DFT results

We ran DFT (PBEsol) on AlMnFe2 (I4mm) and found that its resistivity at 300 K is 190.0 μΩ cm.

When MnCaSb2 (P4/nmm) is calculated with DFT (PBEsol), the resistivity at 300 K is 36.0 μΩ cm.

We ran r2SCAN meta-GGA on Nb5B6 (Cmmm) and found that its resistivity at 300 K is 12.0 μΩ cm.

When Zn4Ag4Mg (I4/mmm) is calculated with r2SCAN meta-GGA, the resistivity at 300 K is 6.0 μΩ cm.

When cubic Laves phase Fe2Gd is calculated with DFT (PBEsol), the resistivity at 300 K is 29.0 μΩ cm.

We ran r2SCAN meta-GGA on Zn2Mg3Sr2 (C2/m) and found that its resistivity at 300 K is 24.0 μΩ cm.

We ran PBEsol + spin-orbit coupling on RhScSb (F-43m) and found that its resistivity at 300 K is 29.0 μΩ cm.

When Ag7Pd (Fm-3m) is calculated with r2SCAN meta-GGA, the resistivity at 300 K is 2.2 μΩ cm.

We ran PBEsol + spin-orbit coupling on Pt3NiLa2Si4 (P-4m2) and found that its resistivity at 300 K is 53.0 μΩ cm.

When Ru5Si3 (Pbam) is calculated with r2SCAN meta-GGA, the resistivity at 300 K is 76.0 μΩ cm.

When Sr2Mg3Pd2 (C2/m) is calculated with r2SCAN meta-GGA, the resistivity at 300 K is 17.0 μΩ cm.

We ran r2SCAN meta-GGA on purple plague (AuAl2) (Fm-3m) and found that its resistivity at 300 K is 6.0 μΩ cm. Experiment gives AuAl2 (Fm-3m) a resistivity of 7.9 μΩ cm (face-centred cubic).

We ran DFT (PBEsol) on Sn2Gd (Cmcm) and found that its resistivity at 300 K is 28.0 μΩ cm.

When rock-salt yttrium antimonide is calculated with r2SCAN meta-GGA, the resistivity at 300 K is 24.0 μΩ cm.

We ran r2SCAN meta-GGA on NiSc (Pm-3m) and found that its resistivity at 300 K is 8.3 μΩ cm.

We ran r2SCAN meta-GGA on Zr5Si4 (P41212) and found that its resistivity at 300 K is 82.0 μΩ cm.

When Au5Mn2 (C2/m) is calculated with DFT (PBEsol), the resistivity at 300 K is 11.0 μΩ cm.

When breithauptite (nickel antimonide) is calculated with r2SCAN meta-GGA, the resistivity at 300 K is 8.3 μΩ cm.

We ran r2SCAN meta-GGA on HoPd2Ge2 (I4/mmm) and found that its resistivity at 300 K is 21.0 μΩ cm.

We ran r2SCAN meta-GGA on SnInSb (P3m1) and found that its resistivity at 300 K is 20.0 μΩ cm.

We ran PBEsol + spin-orbit coupling on Al2Au2Th (P4/nmm) and found that its resistivity at 300 K is 27.0 μΩ cm.

When AlSc3N (Pm-3m) is calculated with r2SCAN meta-GGA, the resistivity at 300 K is 23.0 μΩ cm. In experiments on AlSc3N (Pm-3m), the resistivity is 41.2 μΩ cm (single crystal, film, 295 K).

We ran PBEsol + spin-orbit coupling on AlB2-type hafnium diboride and found that its resistivity at 300 K is 5.3 μΩ cm. Experimentally, HfB2 (P6/mmm) has a resistivity of 9.09 μΩ cm.

When Sc8CN3 (R-3m) is calculated with r2SCAN meta-GGA, the resistivity at 300 K is 26.0 μΩ cm.

When PdTh2 (I4/mcm) is calculated with r2SCAN meta-GGA, the resistivity at 300 K is 51.0 μΩ cm.

We ran PBEsol + spin-orbit coupling on antiperovskite SnSc3C and found that its resistivity at 300 K is 23.0 μΩ cm.

We ran r2SCAN meta-GGA on V3S (I-42m) and found that its resistivity at 300 K is 190.0 μΩ cm.

We ran PBEsol + spin-orbit coupling on AgYSb2 (P4/nmm) and found that its resistivity at 300 K is 23.0 μΩ cm.

We ran r2SCAN meta-GGA on AlTi2N (R3m) and found that its resistivity at 300 K is 18.0 μΩ cm. In experiments on AlTi2N (MAX phase, P63/mmc), the resistivity is 35.002 μΩ cm (polycrystal, conductivity of a pellet).

We ran PBEsol + spin-orbit coupling on W7Ta (P4/mmm) and found that its resistivity at 300 K is 5.9 μΩ cm.

When tetragonal Nb5Ge3 is calculated with r2SCAN meta-GGA, the resistivity at 300 K is 34.0 μΩ cm. In experiments on Nb5Ge3 (I4/mcm), the resistivity is 118.2 μΩ cm.

We ran r2SCAN meta-GGA on Zn2AuRh (P4/mmm) and found that its resistivity at 300 K is 7.3 μΩ cm.